Compound; Symmetry; System; Theory; Remark; Result; observed
MgHg2Cd3S3Te3; P31m; -; LDA; -; formation energy -0.47 eV/atom; -
YMgAl; P-62m; -; GGA-PBEsol; -; formation energy -0.18 eV/atom; -
Be2CuAlTe4; I-42m; under 3 GPa; r²SCAN; -; "unit-cell parameter a 5.745 Å; unit-cell edge length c 11.57 Å; crystallographic density Dx 5.384 g/cm^3; mean nearest-neighbour distance 2.466 Å; min. Te–1NN distance 2.437 Å; longest Te–X distance (X = first-shell neighbor) 2.586 Å"; -
ordered Mg0.25Hg0.125Zn0.625Se; P3m1; in the unit cell of Mg2HgZn5S8; HSE; -; calculated lowest direct bandgap 1.917 eV; -
CaRu2GeAs; I4mm; +0.5% biaxial strain in the (100) plane; GGA-PBEsol; -; frequency of the lowest Γ-point optical mode (negative values denote imaginary frequencies) 139.1 1/cm; -
InLa2; Cmcm; -; HSE; -; calculated electronic band gap 0.00 eV; -
yttrium orthoniobate; Cmc21; in the unit cell of LaNbO4; r²SCAN; -; "mean nearest-neighbour distance 2.008 Å; avg. NN distance at the Y site (9 neighbors) 2.594 Å"; -
CGeSi4; Imm2; -; GGA-PBEsol; -; "transverse elastic wave velocity in the polycrystal 4.534 km/s; Debye temperature from elastic constants 586.5 K"; -
boron nitride; Fmm2; [001], [100] shear strain component = +6.75%; GFN1-xTB (tight binding); without LO-TO splitting; ω_max(Γ) 1294 1/cm; unstrained BN (hexagonal, P63/mmc): highest zone-centre phonon 1370 cm⁻¹ (Lorentz oscillator parameters from literature infrared data)
ordered Sn0.125Ge0.25Si0.625; P-42m; uniaxial strain ε = -1% along [001]; GGA-PBEsol; -; "strain energy per atom 0.643 meV/atom; σ (uniaxial, tension positive) -0.870 GPa"; -
ZrNbN2; P-6; -; SCAN+rVV10; doubtful: it includes the strain energy of another functional's geometry; formation energy -1.59 eV/atom; -
BeAg2TiS4; I-42m; -3% axial strain along [100] at fixed cross-section; r²SCAN; -; calculated lowest direct bandgap 1.365 eV; -
ordered CdS0.75Te0.25; Cm; uniaxial strain ε = -1.5% along [100]; r²SCAN+rVV10; -; average volume per atom 27.1 Å³ per atom; -
TaW2Mo5; I4/mmm; -; HISS; without LO-TO splitting; ω_max(Γ) 285 1/cm; -
ordered Mg0.25Zn0.75O; P3m1; uniaxial strain ε = +0.75% along [0001]; HSE; -; calculated lowest direct bandgap 2.901 eV; Mg0.25Zn0.75O (alloy, P63mc): band gap 3.83 eV (film, optical absorption)
ordered Mg0.5Zn0.5S; R-3m; -; GGA-PBEsol; -; formation energy -0.86 eV/atom; -
LiRh2NiC; P4/mmm; in the unit cell of MgRh2NiC; MS1; -; "average DOS within approximately ±0.2 eV of the Fermi level 0.414 states/eV per atom; DOS spin polarization near EF -53.85 %; maximum site-projected spin moment 0.569 Bohr magnetons"; -
TiTa2; I4/mmm; -; r²SCAN+SOC; -; "average DOS within approximately ±0.2 eV of the Fermi level 1.751 states/eV per atom; mean Fermi speed 3.218 10⁵ m/s; direction-averaged Drude plasma frequency 5.936 eV; unscreened plasma energy in the basal plane 6.435 eV; Drude plasma energy ħω_p along the c axis 4.783 eV; ρ × λ (directional average) 5.413 10⁻¹⁶ Ω m²"; -
Ga2AlAs3; C222; -; rSCAN; -; calculated electronic band gap 1.36 eV; -
SnTi3S8; C2/m; -; GFN1-xTB (tight binding); doubtful: it relaxed to a cell whose proportions differ from the given one's by over 8%; average volume per atom 16.9 Å³ per atom; -
La2RhPd; P4/mmm; -; mBEEF; doubtful; mean Fermi speed 5.333 10⁵ m/s; -
CuMn2InTe4; I-42m; -; B3LYP; -; frequency of the lowest Γ-point optical mode (negative values denote imaginary frequencies) 54.77 1/cm; -
LuNbO4; P4/nbm; -; MACE-MPA-0+D3(BJ) (machine-learned potential); -; formation energy -3.34 eV/atom; -
zinc-blende CdSe; F-43m; -3% uniaxial strain along [111]; r²SCAN; -; calculated lowest direct bandgap 0.934 eV; unstrained CdSe (zincblende, F-43m): band gap 1.7 eV (300 K)